Computed values

## lutetium oxide iodide [P4/nmm]
rev-vdW-DF2 results
remark: without LO-TO splitting
highest optical phonon frequency at Γ: 535 cm-1

## α-SnSe [Pnma], -1.6% uniaxial strain along [100]
DFT-LDA results
atomic volume: 25.5 Å3/atom
experimental value: unstrained SnSe (Fm-3m): volume = 27.27 Å³/atom (diffraction)

## Hf4PtPd [P4/mmm], +2.4% uniaxial strain along [001], other dimensions held
r2SCAN+SOC results
remark: doubtful
energy relative to the unstrained structure: 5.629 meV atom⁻¹

## BaAgGe [P4/nmm]
PET-OMat-S (machine-learned potential) results
enthalpy of formation: -0.35 eV per atom

## Si<sub>3</sub>MoRu<sub>2</sub> [P4/mmm]
PBEsol+DMFT results
largest long-lived d-shell local moment in the paramagnetic state: 0.197 Bohr magnetons
maximum instantaneous local moment of a d shell: 1.737 Bohr magnetons
effective mass enhancement: 1.126

## Li<sub>4</sub>KNBr<sub>2</sub> [R-3m]
r²SCAN results
hole effective mass (harmonic mean over directions): 1.122 mₑ

## magnesium beryllium zinc selenide (MgBeZnSe<sub>3</sub>) [P3m1]
r2SCANh results
calculated lowest direct bandgap: 3.353 eV

## B5N3PAs [Imm2], +1.5% biaxial strain in the (100) plane
mBEEF results
energy relative to the unstrained structure: 6.748 meV atom⁻¹
average of the two in-plane principal stresses (tension taken as positive): 9.069 GPa